DFT results

With r2SCAN, we obtain for an Ir(Nb) center in rhombohedral LiNbO₃ (R3c, #161) (1 of 8 replaced) a computed widest band gap in the vicinity of the Fermi level of 1.478 eV and a computed highest occupied to lowest unoccupied eigenvalue gap of 0.000 eV. In the lab, undoped LiNbO3 (R3c) shows an optical gap of 3.85 eV (optical absorption).

With HSE06, we obtain for an Y(Sc) center in LuScO₃ (P6₃/mmc, #194) (1 of 6 replaced) a computed widest band gap in the vicinity of the Fermi level of 4.798 eV and a computed highest occupied to lowest unoccupied eigenvalue gap of 4.798 eV.

Calculations on ZnSnAsSb (I2₁2₁2₁, #24) with TPSSh (remark: doubtful) yield a computed widest band gap in the vicinity of the Fermi level of 0.318 eV and a computed highest occupied to lowest unoccupied eigenvalue gap of 0.318 eV.

With PBEsol+D3(BJ), we obtain for an In(Zn) center (site 1 of 2) in Mg₄Zn₃O₇ (R3̄m, #166) (In doping level: 16.7%) a computed widest band gap in the vicinity of the Fermi level of 0.748 eV and a computed highest occupied to lowest unoccupied eigenvalue gap of 0.000 eV.